Computed values

[SevenNet-0 (machine-learned potential)] rhombohedral ScNaF4 (R-3m): volume = 13 Å³/atom [observed: ScNaF4 (P31): volume = 12.50 Å³/atom (293 K, diffraction)]
[GGA-PBE] MnPt (P4/mmm), +2% biaxial strain in the (001) plane: calculated band gap = 0.0 eV [observed: unstrained MnPt (P4/mmm): band gap = 0 eV (metallic, no gap)]